compound  space group  case  method  remark  result  experiment
gamma′-trinickel aluminide  -  -  OFR2  -  lattice constant a 3.520 Å  a = 3.566 Å (L1_2)
rhombohedral bismuth triselenide  -  -  r2SCAN meta-GGA  -  elastic constant C33 19.1 GPa; elastic constant C44 8.8 GPa  -
indium(III) bromide  C2/m  -  HSE06 hybrid DFT  -  calculated least direct gap 4.04 eV  -
Tl4Nb2S11  P-1  on the r2SCAN+rVV10 structure  r²SCAN with its own U and V  -  calculated band gap 1.67 eV  -
danburite (B2CaO8Si2)  -  -  revPBE+D3  -  static dielectric constant 7.3  static permittivity 6.74 (by parallel-plate capacitance, on a single crystal)
huanzalaite (magnesium tungsten oxide)  -  -  vdW-DF2  -  formation energy -2.82 eV/atom  formation enthalpy -1516 kJ/mol (298 K)
lithium nickel phosphate  Pnma  -  DFT-LDA  -  volume 9.2 Å³/atom  volume 9.81 Å³/atom (diffraction)
NaCl-type terbium mononitride  -  -  SCAN  -  lattice constant a 4.906 Å  a = 4.933 Å (NaCl type)
kagome-staircase nickel orthovanadate  -  -  PBE+U  -  calculated band gap 2.91 eV  band gap 2.35 eV (Kagome staircase, commensurate antiferromagnetic state, single crystal, 1.6 K, optical absorption)
SrZrO3  Pnma  -  r2SCAN meta-GGA  -  cohesive energy 6.79 eV per atom  -
K3Ta2AsSe11  Cc  -  r²SCAN0  -  formation energy -0.91 eV/atom  -
copper iron sulfide  I-42d  -  vdW-DF2  -  formation energy -0.51 eV/atom  formation enthalpy -190.4 kJ/mol (tetragonal, 298 K)
Ba2InSmTe5  Cmc2_1  -  BEEF-vdW  -  formation energy -1.35 eV/atom  -
potassium lead chloride  P2_1/c  -  RPBE  -  formation energy -1.39 eV/atom  -
CASN  Cc  single point on the r2SCAN geometry  G0W0 and the Bethe-Salpeter equation, for the lowest exciton, which may be dark or indirect  -  calculated optical gap 5.18 eV  CaAlSiN3 (Cmc21): optical gap 5.3 eV (powder, absorption edge, approximate, diffuse reflection)
O12P3RbTi2  R-3c  -  optB86b-vdW  -  formation energy -2.69 eV/atom  -
defect chalcopyrite zinc thiogallate  -  single point on the r2SCAN geometry  G₀W₀@r²SCAN, plus r²SCAN's shift by spin-orbit coupling  -  calculated band gap 3.96 eV  -
calcite-type gallium borate  R-3c  -  vdW-DF3-opt2  -  calculated least direct gap 4.05 eV  -
triclinic thallium antimony sulfide  -  after r2SCAN+rVV10 structural relaxation  QSGW  -  calculated band gap 2.43 eV  band gap 1.56 eV (300 K, indirect, reflectivity)
NaLiHSiB3O8  P21/c  -  HSE06 hybrid DFT  -  volume 10.0 Å³/atom  volume 9.90 Å³/atom (298 K, diffraction)
B2CsNbO6  Pmn2_1  -  r²SCANh  -  calculated least direct gap 4.93 eV  -
CoGe3La  I4mm  -  vdW-DF2  -  lattice constant a 4.531 Å; lattice constant c 10.263 Å  a = 4.35, c = 9.868 Å (diffraction)
alpha-manganese monosulfide  -  -  BLYP  -  spin moment of Mn 4.14 μB  ordered moment 5 μB (α, for Mn, 4.2 K)
ScAg2  I4/mmm  -  PET-OMATPES (a learned potential that was trained on r²SCAN), at its own relaxed structure and not DFT's  -  volume 18.6 Å³/atom  -
rock-salt uranium mononitride  -  -  DFT-LDA  -  volume 13.7 Å³/atom  volume 14.62 Å³/atom (diffraction)
C15 Fe2Y  Fd-3m  -  DFT (PBE)  -  formation energy -0.07 eV/atom  -
B3 aluminum antimonide  -  -  BEEF-vdW  -  TO phonon at Γ 303 cm⁻¹  zone-centre TO phonon 318 cm⁻¹ (ZnS structure, infrared reflectivity oscillator fit)
orthoferrite SmFeO3  Pnma  at the r2SCAN+U geometry  r²SCAN+U with independent particles and HSE06's gap, where absorption reaches 1 per μm  4f levels left out  calculated optical gap 3.75 eV  optical gap 2.06 eV
FO5PbSeV  Pbca  -  r²SCAN+rVV10  -  lattice constant a 8.086 Å; lattice constant b 12.870 Å; lattice constant c 9.758 Å  a = 8.147, b = 13.026, c = 9.812 Å (293 K, diffraction, on the paper's own axes)
tetragonal scheelite bismuth orthovanadate  -  -  HSE06+D3  of the electrons alone, at long wavelengths  refractive index 2.44; birefringence 0.171  BiVO4 (phase not stated): refractive index 2.45 (at 670 nm, mean index)
C49 zirconium disilicide  -  -  PBE0  -  volume 16.5 Å³/atom  volume 16.71 Å³/atom (diffraction)
In2Na2S6Si  Cc  -  MS2  -  formation energy -0.92 eV/atom  -